DFT results

Compound, Space group, Case, Method, Remark, Theoretical energy band gap [eV], lab value
Al2AgCuS2Se2, P1, -, B3PW91, -, 2.5, -
c-boron phosphide, -, -, GW (G0W0@PBEsol), -, 1.8, band gap = 2.0 eV (zinc blende)
CaKCO3F, -, "film with its surfaces parallel to the (11-20) planes, thickness of about 8 Å, with substitution of the outermost O by S", GGA-PBEsol, -, 3.4, -
TiHf2N3, I4/mmm, "(001) surface, thickness t = 20.2 Å", GGA-PBE, -, 0.0, -
PtCuAl4, I422, -, WC, -, 0.0, -
α-cristobalite silica, -, "(001) surface, thickness t = 5.3 Å", LDA, -, 3.3, "bulk SiO2 (amorphous, fused silica): band gap = 9.0 eV (298 K)"
3R-MoSSe, R3m, "free-standing 2D crystal, 2-layer slab", HSE, -, 1.4, "MoSSe (Janus 1H monolayer, P3m1): optical gap = 1.75 eV (monolayer, 77 K, photoluminescence)"
β-SnF2, P212121, "(001) surface, 16.5 Å film", HSE06@PBE, "doubtful: the cells may differ in a second way, such as a distortion that only some of them made, so their differences needn't come from the stated change", 4.3, -
ordered Sc0.5Ga0.5N, P3m1, "(11-20) surface, thickness t = 6.7 Å", GGA-PBE, -, 2.1, -
ordered Ge1.5Sn1.5N4, C2, -, WC, -, 0.5, -
SnZn2GeO6, C2/m, -, HSE06@PBE, -, 3.3, -
Ga2PAs, P3m1, -, r²SCAN, -, 1.1, "Ga2PAs (alloy, F-43m): band gap = 2.0 eV (300 K)"